{"formula": "La2FeZnO6", "sg": "R-3", "xc": "r2SCAN", "unit-cell parameter a [Å]": 5.574, "c [Å]": 13.31, "calculated density [g/cm³]": 6.886, "average nearest-neighbor distance ⟨dNN⟩ [Å]": 2.041}
{"formula": "CBr3F3Ge", "sg": "C2/m", "case": "at 4 GPa", "xc": "HSE06+D3", "unit-cell parameter a [Å]": 11.61, "lattice constant b [Å]": 8.600, "c [Å]": 6.340, "calculated density [g/cm³]": 4.003, "average nearest-neighbor distance ⟨dNN⟩ [Å]": 1.761, "minimum first-shell coordination distance d_min of C [Å]": 1.336}
{"formula": "delafossite AlCuO2", "sg": "R-3m", "case": "uniaxial [0001] strain of -2%", "xc": "HSE06", "unit-cell parameter a [Å]": 2.866, "c [Å]": 16.62, "calculated density [g/cm³]": 5.163, "average nearest-neighbor distance ⟨dNN⟩ [Å]": 1.850, "minimum first-shell coordination distance d_min of Cu [Å]": 1.833, "longest Cu bond length in the first coordination shell [Å]": 1.833, "observed": "unstrained AlCuO2 (R-3m): a = 2.861, c = 16.974 Å (powder X-ray diffraction); unstrained AlCuO2 (rhombohedral, R-3m): density = 5.104 g/cm³ (X-ray)"}
{"formula": "triclinic C16H4F6P2Se2", "sg": "P-1", "case": "under 3 GPa", "xc": "HSE06+D3", "unit-cell parameter a [Å]": 3.665, "lattice constant b [Å]": 5.904, "c [Å]": 15.81, "calculated density [g/cm³]": 2.607, "average nearest-neighbor distance ⟨dNN⟩ [Å]": 1.343, "minimum first-shell coordination distance d_min of C [Å]": 1.077}